DFT results

* GaAlSb2 (R3m): HSE06@PBE computed band gap 0.64 eV
* ordered CdS$_{0.25}$Te$_{0.75}$ (Pmm2): PBEsol+D3 bulk modulus 50 GPa
* ordered Hf$_{0.25}$Ti$_{0.75}$O$_2$ (Immm), +2.25% biaxial strain parallel to (001): DFT-PBEsol (remark: doubtful) mean electron mass 1.04 m_e
* GeS, sheet, +2.4% biaxial strain in its plane: DFT (r2SCAN) hole mass (harmonic mean over directions) 0.667 m_e, energy relative to the unstrained cell 6.480 meV/atom, mean in-plane stress, positive in tension 1.076 N/m
* Ag$_3$Cu$_3$Sn$_2$ (Pm), +3% biaxial (001) strain at constant perpendicular cell length: DFT-PBEsol density of states within about 0.2 eV of the Fermi level 0.297 states/eV per atom, energy relative to the unstrained cell 19.00 meV/atom, mean in-plane stress, positive in tension 5.997 GPa
* CuPt-ordered Ga$_{0.5}$Al$_{0.5}$As, +2.4% biaxial strain parallel to (0001): SevenNet-0 (machine-learned potential) volume 24.4 Å³/atom
* LaMnO3 (R-3c): RPBE (remark: doubtful: it includes the strain energy of another functional's geometry) energy of formation -2.60 eV/atom; vs experiment: LaMnO3 (Pnma): formation enthalpy = -1425 kJ/mol (298.15 K, experimental standard enthalpy)
* chalcopyrite zinc germanium arsenide, -1.5% biaxial (110) strain at constant perpendicular cell length: PET-MAD-S 1.6 (machine-learned potential) energy relative to the unstrained cell 5.113 meV/atom, mean in-plane stress, positive in tension -2.519 GPa
* Cu$_3$Au$_5$ (I4/mmm): DFT-PBE (remark: doubtful: it includes the strain energy of another functional's geometry) energy of formation 0.02 eV/atom
* WTiO$_4$ (Cmmm), +2% biaxial strain parallel to (010): DFT (r2SCAN) density of states within about 0.2 eV of the Fermi level 0.651 states/eV per atom, mean in-plane stress, positive in tension 11.57 GPa
* ordered Cd$_{0.5}$Zn$_{0.5}$S (P3m1), -3% biaxial strain parallel to (0001): DFT-PBE strain normal to the (0001) plane 2.093 %
* cubic perovskite PbSnO3 (Pm-3m): HSEsol computed smallest direct gap 3.637 eV; vs experiment: PbSnO3 (Fd-3m): band gap = 2.8 eV (powder, UV-vis diffuse reflectance)
* MnCo$_4$Ni$_3$ (P-4m2), +2% uniaxial deformation along [001]: DFT-PBE density of states within about 0.2 eV of the Fermi level 1.061 states/eV per atom, spin polarisation near the Fermi level -55.93 %, largest spin moment on one atom 3.014 μB, energy relative to the unstrained cell 2.159 meV/atom, uniaxial stress, positive in tension 3.207 GPa
* Ca$_2$SnGeF$_8$ (P4mm): MS2 mean electron mass 0.71 m_e
* InGa$_3$Se$_3$S (P3m1), under uniaxial strain of +1.5% in the [0001] direction, other dimensions fixed: DFT (LDA) hole mass (harmonic mean over directions) 0.238 m_e, energy relative to the unstrained cell 0.392 meV/atom, uniaxial stress, positive in tension 0.476 GPa
* NbSnTe4 (P3m1): rVV10 density of states within about 0.2 eV of the Fermi level 0.886 states/eV per atom
* FeB-type titanium monosilicide, +1.5% uniaxial deformation along [010]: DFT-PBE longest distance from Ti to its first shell of neighbours 2.756 Å, mean transverse strain -0.421 %
* vacancy-ordered double perovskite cesium hexachlorotellurate, -1.5% uniaxial deformation along [110]: DFT-PBEsol volume 31.4 Å³/atom; vs experiment: unstrained Cs2TeCl6 (Fm-3m): volume = 31.65 Å³/atom (diffraction)
* HfZrCN (P4/mmm), at 4.5 GPa: DFT-PBEsol volume 11.8 Å³/atom
* FeNiB$_2$ (P2$_1$/m), -0.75% uniaxial deformation along [100]: DFT-PBEsol lattice constant a 3.892 Å, lattice constant b 3.020 Å, lattice constant c 5.215 Å, density 7.380 g/cm³, mean distance to the nearest neighbour 1.941 Å, shortest distance from Fe to its first shell of neighbours 2.070 Å
* MnFeNi$_6$ (P4/mmm), +1.5% biaxial (100) strain at constant perpendicular cell length: DFT (LDA) net moment 1.25 μB/atom
* SrCu$_2$PbSe$_4$ (Ama2): DFT-PBE computed band gap 0.00 eV
* NbPF (P-6m2): PBE+D3(BJ) density 5.134 g/cm³, mean distance to the nearest neighbour 2.414 Å, lattice constant a 2.893 Å, mean distance from the F site to its 3 nearest neighbours 2.238 Å
* nickel(II) tungstate (P2/c), AFM stacking of FM (100) layers: SCAN largest spin moment on one atom 1.659 μB; vs experiment: NiWO4 (P2/c): ordered moment = 2.25 μB (for Ni, by neutron diffraction, on a single crystal)